ZnS (space group P6_3mc), biaxially strained by +1% in the (0001) plane by PET-OMat-S (machine-learned potential) -> energy relative to the unstrained cell 1.837 meV/atom, mean in-plane stress, positive in tension 1.439 GPa
USi2 (space group P6/mmm) by r2SCAN meta-GGA (remark: doubtful: the cell's symmetry or starting geometry may have kept it from a lower structure) -> volume 16 Å³/atom; vs measured: USi2 (I41/amd): volume = 18.14 Å³/atom (diffraction)
Hf3ZrO8 (space group P-4m2) by HSE06 hybrid DFT -> computed band gap 6.1 eV
Cu6SnWSe8 (space group F-43m) by TPSSh -> computed band gap 0.9 eV
Ti4VN4 (space group I4/m) by DFT (PBEsol) -> bulk modulus 256 GPa
Al2Ga2S5Se (space group C2) by PET-OMat-S+D3(BJ) (machine-learned potential) -> shear modulus (Hill average) 38.14 GPa, Young's modulus (Hill average) 100.4 GPa, Poisson's ratio (Hill average) 0.316, longitudinal speed of sound in a polycrystal 5.975 km/s, transverse speed of sound in a polycrystal 3.100 km/s, elastic Debye temperature 393.4 K
Mo4IrRhAl6 (space group P-3m1) by PET-OMAD-S (machine-learned potential) -> bulk modulus 198 GPa
Fe2Rh3Pt2Ni (space group Pmm2), constrained to the Fe2Co3Pt2Ni lattice by DFT-LDA -> net moment 0.9 μB/atom